Simulation summary

According to r2SCAN+D3(BJ)-ATM, Sc substituting for W (site 2 of 2) in Nb2W2S7Te (space group P3m1) (1 in 6) has a density of states within about 0.4 eV of the Fermi energy of 0.504 states/eV per atom. According to HISS, a (0001)-oriented surface of Ru2Co (space group P-3m1, trigonal) (12.6 Å thick) (remark: doubtful: it includes the strain energy of another functional's geometry) has a surface energy γ of 2.58 J/m^2. According to MACE-MPA-0 (machine-learned potential), a (11-20)-oriented surface of ScInO (space group R-3m, rhombohedral) (10.3 Å thick) has a surface energy γ of 0.77 J/m^2. At the MACE-MPA-0 (machine-learned potential) level, a neutral vacancy on the Pd sublattice (V_Pd) in Pd6AuSn12 (space group R-3, rhombohedral) (38-atom supercell, elemental reference states) shows an E_f of 1.48 eV. According to r2SCAN meta-GGA, LaAuO (space group P4/nmm, tetragonal) has a unit-cell parameter a of 4.050 Å and a c of 7.563 Å. According to r2SCAN meta-GGA, a (010)-oriented surface of TiSnSb (space group Fddd, orthorhombic) (12.1 Å thick) has a density of states within about 0.2 eV of the Fermi energy of 0.599 states/eV per atom. According to r2SCAN+SOC, a neutral vacancy on the Pd sublattice (V_Pd) in MgPd2Zn (space group I4/mmm, tetragonal) (calculated in a cell of 32 atoms) has a density of states within about 0.4 eV of the Fermi energy of 0.269 states/eV per atom. At the r2SCAN meta-GGA level, a (100)-oriented surface of Cs2TlCl5 (space group I4mm, tetragonal) (15.4 Å thick) shows an ionization potential (IP) of 7.52 eV. At the r2SCAN meta-GGA level, a (100)-oriented surface of ScInCrF6 (space group C2, monoclinic) (5.8 Å thick) shows an ionization potential (IP) of 4.68 eV. At the r2SCAN meta-GGA level, a (100)-oriented surface of CaZnPtGe2 (space group I-4m2, tetragonal) (4.2 Å thick) shows a workfunction of 3.66 eV. At the r2SCAN meta-GGA level, HgZnO2 (space group R-3m) shows a calculated Eg of 1.06 eV. At the MACE-MPA-0 (machine-learned potential) level, neutral antisite Mg on the Se sublattice (Mg_Se) in a sheet of CaMgP2Se6 (30-atom supercell, elemental reference states) shows an E_f of 1.45 eV. According to r2SCAN meta-GGA, a Ta atom occupying a Hf lattice site (Ta_Hf) in HfTi3Al2 (space group P-3m1, trigonal) (1/6 substitution) has a unit-cell parameter a of 4.593 Å, a c of 5.628 Å, a mean distance between the dopant and its 14 nearest neighbours of 2.962 Å and a change in cell volume per atom of -0.711 %. According to HSE06 hybrid DFT, Rh2NiGe (space group Fm-3m, cubic) (remark: doubtful: the cells may be in different spin or electronic states, so their differences needn't come from the stated change) has a magnetization M of 0.38 μB/atom. Measurements on it find a saturation moment per atom of 0.1425 μB (4.2 K, magnetization). At the AM05 level, Li3CuAgO4 (space group Cm, monoclinic) shows a magnetization M of 0.00 μB/atom. According to PET-OMat-S (machine-learned potential), Y3Cu4Si2 (space group C2/m, monoclinic) (remark: without LO-TO splitting) has a top zone-centre optical mode of 326 cm^-1. According to r2SCAN meta-GGA, the (100) surface of CaAuGa (space group Imm2) (6.7 Å film) has a mean distance to the closest neighbouring atom of 2.771 Å, a slab thickness d between the centres of the outermost atoms of 4.870 Å and a closest atom–atom distance of 2.598 Å. According to r2SCAN meta-GGA, Hf6PdSb (space group Pm-3) has a B0 of 124 GPa. According to SCAN, MgAgInSeS2 (space group Cm, monoclinic) (remark: doubtful) has a directionally averaged hole effective mass (harmonic mean) of 1.032 m_0. According to PET-OMat-S (machine-learned potential), neutral antisite Se on the Te sublattice (Se_Te) in Hg2Zn2Se3Te (space group P-4m2, tetragonal) (32-atom supercell, elemental reference states) has an E_f of -0.20 eV. At the r2SCAN meta-GGA level, a Br atom occupying a Se lattice site (Br_Se) (next to 3 In) in In4SnSe8 (space group R3m, rhombohedral) (1/16 substitution) shows a ΔE_sub of -0.75 eV. According to HSE12, SrCaPd2Ag2 (space group Imm2, orthorhombic) has a density of states within about 0.4 eV of the Fermi energy of 0.252 states/eV per atom and a ΔH_mix relative to CaPdAg (Imma) and SrPdAg (Imma) of 1.794 meV atom⁻¹. At the r2SCAN meta-GGA level, a neutral vacancy on the Ga sublattice (V_Ga) (4-fold site) in La2Pd4Ga3Al (space group P-4m2, tetragonal) (calculated in a cell of 30 atoms) shows a density of states within about 0.4 eV of the Fermi energy of 0.658 states/eV per atom. At the DFT (PBEsol) level, a Ni atom occupying a Zn lattice site (Ni_Zn) in chalcopyrite ZnGeP2 (space group I-42d, tetragonal) (1/8 substitution) (remark: doubtful) shows a ΔE_sub of 0.50 eV.